{"formula": "ordered GaSe0.5S0.5", "case": "two-dimensional structure, isotropic in-plane strain of +1.5%", "xc": "PBE+D3(BJ)", "energy relative to the unstrained cell [meV/atom]": 3.971, "mean in-plane stress, positive in tension [N/m]": 1.390}
{"formula": "ordered HfSe1.5S0.5", "case": "two-dimensional structure, uniaxially strained by +1.6% along a shortest lattice vector, transverse dimensions unchanged", "xc": "revTPSS", "calculated smallest direct gap [eV]": 0.755}
{"formula": "ordered AlP0.5As0.5", "sg": "P3m1", "case": "[0001] axis strained uniaxially by -1%", "xc": "GW (G₀W₀@PBE)", "calculated smallest direct gap [eV]": 2.709}
{"formula": "InS", "case": "two-dimensional structure", "xc": "PET-MAD-S 1.6 (machine-learned potential)", "remark": "without LO-TO splitting", "highest zone-center phonon frequency [cm⁻¹]": 295}
{"formula": "beta-CuCl", "case": "(0001) in-plane biaxial strain of +1%, no out-of-plane cell relaxation", "xc": "DFT-PBEsol", "calculated smallest direct gap [eV]": 0.395, "observed": "unstrained CuCl (F-43m): band gap = 3.3 eV"}
{"formula": "Ni2VTi3", "sg": "Fd-3m", "xc": "DFT-PBE", "net magnetic moment [μB per atom]": 0.00}
{"formula": "ordered W0.5Mo0.5GeSi", "sg": "Amm2", "case": "(001) biaxial strain, ε = +3%", "xc": "DFT (r2SCAN)", "energy relative to the unstrained cell [meV/atom]": 34.55, "mean in-plane stress, positive in tension [GPa]": 12.25}
{"formula": "Pb2ScSbO6", "sg": "P4/mmm", "case": "(100) in-plane biaxial strain of +3.6%, no out-of-plane cell relaxation", "xc": "DFT-PBE", "mean electron effective mass [electron masses]": 0.37}
{"formula": "MoSe2", "case": "two-dimensional structure", "xc": "revPBE+SOC", "formation energy [eV per atom]": -0.64}
{"formula": "MnCdSe2", "sg": "R-3m", "case": "(0001) biaxial strain, ε = -2.4%", "xc": "DFT-PBEsol", "strain normal to the (0001) plane [%]": 2.471}
{"formula": "InAlN2", "sg": "P3m1", "case": "+2% uniaxial strain along [0001]", "xc": "DFT-PBE", "volume [Å³ per atom]": 13.4}
{"formula": "Mg3ZnS4", "sg": "Pm-3m", "case": "-2.25% biaxial strain in the (001) plane, other dimensions held", "xc": "RPBE", "energy relative to the unstrained cell [meV/atom]": 10.95, "mean in-plane stress, positive in tension [GPa]": -4.467}
{"formula": "M'-YTaO4", "sg": "P2/c", "case": "started as Pc", "xc": "GW (G₀W₀@PBE)", "calculated band gap [eV]": 5.72, "observed": "optical gap = 5.1 eV (at an unstated temperature, from absorption and luminescence, on a powder)"}
{"formula": "Mg2SrSb2", "sg": "P-3m1", "xc": "DFT-PBE", "volume [Å³ per atom]": 30.8, "observed": "volume = 29.96 Å³/atom (diffraction)"}
{"formula": "wurtzite ZnS", "xc": "AM05", "elastic constant C33 [GPa]": 147.4, "elastic constant C44 [GPa]": 29.10, "Poisson's ratio (Hill average)": 0.302, "longitudinal speed of sound in a polycrystal [km/s]": 5.411, "transverse speed of sound in a polycrystal [km/s]": 2.880, "elastic Debye temperature [K]": 356.5, "observed": "C33 = 140.8 GPa, C44 = 29 GPa (single crystal, ultrasonic), Poisson's ratio = 0.31 (single crystal); ZnS (F-43m): longitudinal speed of sound = 5.398 km/s (295 K, Voigt-Reuss-Hill average of measured elastic constants); ZnS (phase not stated): Debye temperature = 315 K (calorimetric, low-temperature limit); ZnS (sphalerite, F-43m): transverse speed of sound = 2.56 km/s (mean value for mineral)"}
{"formula": "ZrSi2O6", "sg": "C222", "xc": "AM05", "remark": "doubtful", "hole mass (harmonic mean over directions) [m_e]": 2.012}
{"formula": "Al2Ga4P5Sb", "sg": "Pm", "case": "constrained to the Ga4Al2As5Sb lattice", "xc": "PET-MAD-S 1.6 (machine-learned potential)", "lowest optical phonon at the zone centre (negative if imaginary) [cm⁻¹]": 63.80}
{"formula": "ordered VTa0.5Nb0.5O4", "sg": "Pm", "case": "FM ordering", "xc": "DFT (LDA)", "volume [Å³ per atom]": 10.6}
{"formula": "VZr7", "sg": "P-6m2", "xc": "DFT-PBEsol", "formation energy [eV per atom]": 0.11}
{"formula": "Sn6S5Se", "sg": "Amm2", "case": "(001) biaxial strain, ε = -2%", "xc": "rev-vdW-DF2", "volume [Å³ per atom]": 23.9}
{"formula": "CrWN2", "sg": "P3m1", "case": "constrained to the WMoN2 lattice", "xc": "WC", "net magnetic moment [μB per atom]": 0.47}
{"formula": "Fe2Pt3Ni3", "sg": "P4mm", "case": "-2% biaxial strain in the (001) plane", "xc": "PET-OMat-S (machine-learned potential)", "volume [Å³ per atom]": 12.6}
{"formula": "3R-GaSe", "case": "(0001) biaxial strain, ε = +2.4%", "xc": "PET-OMAD-S+D3(BJ) (machine-learned potential)", "remark": "without LO-TO splitting", "highest zone-center phonon frequency [cm⁻¹]": 297, "observed": "unstrained GaSe (γ, R3m): highest zone-centre phonon = 307.4 cm⁻¹ (single crystal, 298 K, A1 mode, Raman scattering)"}
{"formula": "CoRh", "sg": "P-6m2", "case": "(0001) biaxial strain, ε = -2%", "xc": "DFT-PBE", "density of states within about 0.2 eV of the Fermi level [states/eV per atom]": 1.058, "mean Fermi velocity [10⁵ m/s]": 3.750, "spin polarisation near the Fermi level [%]": -26.04, "largest spin moment on one atom [μB]": 1.984, "energy relative to the unstrained cell [meV/atom]": 16.59, "mean in-plane stress, positive in tension [GPa]": -10.28}